PBEsol gives rhombohedral HgIr4Mn2Ge [R-3m] ((0001)-plane biaxial strain: +3%) a density of states within about 0.2 eV of the Fermi level of 0.627 states/eV per atom, a spin polarisation near the Fermi level of 84.88 % and a largest spin moment on one atom of 3.509 μB.

PBE gives orthorhombic FeB4 a density of states within about 0.2 eV of the Fermi level of 0.340 states/eV per atom.

Experiment gives CrPdO2 (R-3m) an ordered moment of 2.2 μB (for Cr, at 2 K, by neutron diffraction, on a single crystal). PBE predicts that rhombohedral CrPdO2 [R-3m] ([0001]–[1-100] shear strain: +1.2%) (remark: not the ground state) has a mean Fermi velocity of 2.986 10⁵ m/s, a largest spin moment on one atom of 2.753 μB, an energy relative to the unstrained cell of 0.227 meV/atom and a shear stress of 0.527 GPa.

PBE gives monoclinic Ge4Si [C2/m] a lattice constant a of 20.95 Å, a lattice constant b of 4.033 Å, a lattice constant c of 5.700 Å, a density of 4.567 g/cm³, a mean distance to the nearest neighbour of 2.445 Å and a β of the conventional cell of 105.8 °.

HSE06@PBE gives double perovskite RuLa2LiO6 ((010)-plane biaxial strain: -1.5%) a magnetic moment of 0.3 μB per atom.

GFN1-xTB (tight binding) gives GaB4N5 [R3m] a bulk modulus of 291 GPa.

PBE predicts that orthorhombic Sn2CO6 [C222] has a volume of 17 Å³ per atom.

PBEsol predicts that tetragonal YH2F [P4/mmm] has an electron effective mass of 0.77 electron masses.

PBE gives orthorhombic ZrSSe [I212121] a formation energy of -1.2 eV per atom.

PBE+D3(BJ) gives orthorhombic W2S3Te [Pmc21] a static dielectric constant of 13.

PBE gives orthorhombic ZnMgO2 [Pmn21] (under biaxial strain of +1.6% in the (001) plane, other dimensions fixed) a lowest optical phonon at the zone centre (negative if imaginary) of 113.8 cm⁻¹, a mean electronic relative permittivity of 3.775 and a long-wavelength refractive index (mean over directions) of 1.943.

Measurements on K3Sb (P63/mmc) find a volume of 42.02 Å³/atom (diffraction). PBE gives K3Sb [P63/mmc] a volume of 44 Å³ per atom.

PBE predicts that orthorhombic AlGaCaTe4 [I222] has a formation energy of -0.7 eV per atom.

CHGNet 0.3.0 (machine-learned potential) predicts that tetragonal NiFe2Mn [P4/mmm] (-2% uniaxial strain parallel to [001]) has an energy relative to the unstrained cell of 0.708 meV/atom and a uniaxial stress, positive in tension of -1.083 GPa.

PBE gives tetragonal AlSc2InN4 [P-4m2] (-0.75% uniaxial strain parallel to [100]) (remark: doubtful) a hole mass (harmonic mean over directions) of 1.089 m_e.

HSE06@PBE gives GeHfO4 [P-6m2] a calculated smallest direct gap of 6.168 eV.

LDA gives trigonal Ga3InSeS3 [P3m1] a hole mass (harmonic mean over directions) of 0.297 m_e.

GFN1-xTB (tight binding) gives monoclinic Ga2BeO4 [P21/m] ((001)-plane biaxial strain: +1.2%) a lowest optical phonon at the zone centre (negative if imaginary) of 79.85 cm⁻¹.

HSE06@PBE gives rhombohedral GeSi3 [R3m] a calculated smallest direct gap of 1.783 eV.

PBE gives monoclinic Al2In4P3Sb3 [Cm] a volume of 29 Å³ per atom.

LDA gives MoAg [Cmmm] (+2% uniaxial strain along [001], other dimensions held) (remark: doubtful) a mean Fermi velocity of 4.925 10⁵ m/s.

PBEsol gives monoclinic In4Cu [C2/m] a lattice constant a of 5.944 Å, a lattice constant b of 3.217 Å, a lattice constant c of 12.04 Å, a density of 7.764 g/cm³, a mean distance to the nearest neighbour of 2.869 Å and a β of the conventional cell of 103.8 °.

PBE gives Cs4BiTaCl12 [R-3m] a density of 3.358 g/cm³, a mean distance to the nearest neighbour of 2.770 Å, a lattice constant a of 7.755 Å and a mean distance from the Ta site to its 6 nearest neighbours of 2.375 Å.

LDA predicts that orthorhombic AsP [Cmc21] has a shear modulus (Hill average) of 26.85 GPa, a Young's modulus (Hill average) of 67.50 GPa and a Poisson's ratio (Hill average) of 0.257.